First-principles data

With mBEEF, we obtain for Y3AsS2(1 0 0) [Immm] (7.9 Å film) a density of electronic states g(E) within roughly 0.2 eV on either side of the Fermi level of 0.463 states/eV per atom.
Calculations on HfTiCu [P4/mmm] with r2SCAN+D3(BJ)-ATM yield a density of electronic states g(E) within roughly 0.4 eV on either side of the Fermi level of 0.634 states/eV per atom.
Calculations on Ta4Nb5(1 0 0) [I4/mmm] (14.7 Å film) with DFT (PBEsol) yield a calculated energy gap of 0.00 eV.
Calculations on PdNiF2(11-20) [R-3m] (4.3 Å film) with HSE06 hybrid DFT (remark: doubtful) yield a CBM depth below vacuum of 3.48 eV.
With MACE-MPA-0 (machine-learned potential), we obtain for TiMo5Al2 [P-4m2] an elastic constant C44 of 83.88 GPa and a ν (Hill average) of 0.303.
Calculations on CaNi4Sb2(1 0 1) [I4/mcm] (13.5 Å film) with HSE06 hybrid DFT yield a workfunction of 3.93 eV.
With r2SCAN meta-GGA, we obtain for Sc2Pd2Sn [P4/mbm] a formation energy per atom of -0.92 eV/atom.
With r2SCAN meta-GGA, we obtain for a Sn substitutional on Co in cubic Laves phase TiCo2 (1 in 16) a lattice parameter a of 6.669 angstrom, a mean dopant-site bond length (CN = 6) of 2.461 angstrom and a relative change in mean atomic volume of 4.216 %.
Calculations on beta-quartz GeO2 [P6222] with MACE-MPA-0 (machine-learned potential) yield a formation energy per atom of -1.74 eV/atom. When GeO2 (P3221) is measured, the formation enthalpy is -554.6 kJ/mol (powder, 298 K, fluorine combustion calorimetry).
Calculations on a Ga substitutional on Al in LaNiAl [P2_1/c] (1 in 8) with r2SCAN meta-GGA yield a lattice parameter a of 5.957 angstrom, a lattice constant b of 6.445 angstrom, a cell length c of 8.154 angstrom, a mean dopant-site bond length (CN = 3) of 2.408 angstrom and a relative change in mean atomic volume of -0.316 %.
With r2SCAN+SOC, we obtain for Ge substituting for Bi in Fr3Bi [Fm-3m] (1 in 8) (remark: doubtful: it includes the strain energy of another functional's geometry) a substitution energy E_sub of 2.51 eV.
With HSE06 hybrid DFT, we obtain for BaTlSb(10-10) [P6_3mc] (16.7 Å film) an ionization potential (IP) of 3.39 eV.
Calculations on Mg3PdAl3Ge2(10-10) [P-62m] (11.7 Å film) with MS-PBEl yield a density of electronic states g(E) within roughly 0.2 eV on either side of the Fermi level of 0.279 states/eV per atom.
With BEEF-vdW, we obtain for Mg2YAu(0 0 1) [Cmcm] (12.0 Å film) a density of electronic states g(E) within roughly 0.2 eV on either side of the Fermi level of 0.721 states/eV per atom.
Calculations on a neutral Rh-on-In antisite defect in Rh2InP [Pmmn] (32-atom cell, from the pure elements) with PET-OMAD-S (machine-learned potential) yield an energy of formation of 2.27 eV.
With r2SCAN meta-GGA, we obtain for Cu6HfZr2As6 [P-31m] a density of electronic states g(E) within roughly 0.4 eV on either side of the Fermi level of 0.177 states/eV per atom and a formation energy referenced to the P-3m1 phases of Cu2HfAs2 and Cu2ZrAs2 of 0.552 meV/atom.
With r2SCAN meta-GGA, we obtain for an Au substitutional on Zr in La2Zr2O7 [Fd-3m] (1 in 8) a lattice parameter a of 10.81 angstrom, a mean dopant-site bond length (CN = 6) of 2.123 angstrom and a relative change in mean atomic volume of -0.117 %.
With SOGGA11, we obtain for a Ga substitutional on Cd (site 1 of 2) in MgCd3Te4 [Pmm2] (1 in 12) (remark: doubtful: the moment doesn't fit the electron count, so bands are partly filled on this k-mesh) a total spin moment ms of the cell of 0.500 μB and a highest spin magnetic moment among all atomic sites of 0.108 μB.
Calculations on Au4Cu2ZrPbTe8 [Amm2] with HSE06 hybrid DFT (remark: doubtful: the run may have ended in a false, metastable or unconverged electronic or spin state) yield a calculated energy gap of 0.00 eV.
With AM05, we obtain for a Si substitutional on Ga in CaMg5Ga2 [Immm] (1 in 6) a density of electronic states g(E) within roughly 0.4 eV on either side of the Fermi level of 0.381 states/eV per atom.
Calculations on La5Au [P4/mmm] with r2SCAN meta-GGA yield a density of electronic states g(E) within roughly 0.2 eV on either side of the Fermi level of 1.383 states/eV per atom.
Calculations on V8Ir(1 0 0) [I4/mmm] (17.8 Å film) with HSEsol yield a density of electronic states g(E) within roughly 0.2 eV on either side of the Fermi level of 0.731 states/eV per atom.
With r2SCAN meta-GGA, we obtain for a neutral Al-on-As antisite defect (site 3 of 5) in In2Al3As5 [Cm] (30-atom cell) (remark: doubtful: the moment doesn't fit the electron count, so bands are partly filled on this k-mesh) a total spin moment ms of the cell of 0.900 μB and a highest spin magnetic moment among all atomic sites of 0.163 μB.
With HSEsol, we obtain for an isolated sheet of YHBrI [R3m] (2 layers) a calculated smallest direct gap of 4.189 eV.